K3Cu2F7 (I4/mmm): calculated and measured properties

Volume
- lab: 14.77 Å³/atom (diffraction)
- calculated, r2SCAN+U: 14.4 Å³/atom
- calculated, r2SCAN: 14.2 Å³/atom

Lattice constant a
- lab: 4.156 Å (Sr3Ti2O7 type, single crystal, X-ray diffraction)
- calculated, r2SCAN: 4.031 Å

Lattice constant c
- lab: 20.52 Å (diffraction)
- calculated, r2SCAN: 20.84 Å